[HSE06] AlGeMo6 [Pm-3, #200]: volume = 14.9 Å³ per atom
[rVV10] As2Ge2Te5 [P-3m1, #164]: volume = 29.1 Å³ per atom
[rev-vdW-DF2] RbMgInF4 [I4mm]: volume = 16.8 Å³ per atom
[WC] MgTiPtZn [F-43m]: volume = 15.4 Å³ per atom
[LDA] AlAsIn2Sb2 [P3m1, #156], (0001) in-plane biaxial strain of +2%: volume = 30.5 Å³ per atom
[rMS-RPBEl] CdCu2I4 [I-42m, #121]: volume = 35.5 Å³ per atom
[SevenNet-l3i5 (machine-learned potential)] AuKNa2O2 [Pnnm, #58]: volume = 18.9 Å³ per atom [measured: volume = 18.71 Å³/atom (diffraction)]
[r2SCAN] Co2NbRu3 [P-6m2, #187]: volume = 13.5 Å³ per atom
[r2SCAN] BeCdSeTe3Zn2 [Pm, #6], external pressure of 8 GPa: volume = 24.0 Å³ per atom
[r2SCAN] Cr2MnZr [F-43m, #216]: volume = 13.4 Å³ per atom
[PET-OMAD-S (machine-learned potential)] HgZn3S2Se2 [P3m1]: volume = 22.2 Å³ per atom
[vdW-DF] PtRhTaZn [I-4m2, #119]: volume = 15.7 Å³ per atom
[SevenNet-0 (machine-learned potential)] Sc3GaInN5 [Imm2]: volume = 11.5 Å³ per atom
[r2SCAN] CoMn2Sn [F-43m, #216], [111] axis strained uniaxially by +2.4%: volume = 15.1 Å³ per atom
[PET-OMat-S (machine-learned potential)] AlFeNiTa [F-43m, #216]: volume = 13.2 Å³ per atom
[HSE06] HfZn7 [Fm-3m]: volume = 16.4 Å³ per atom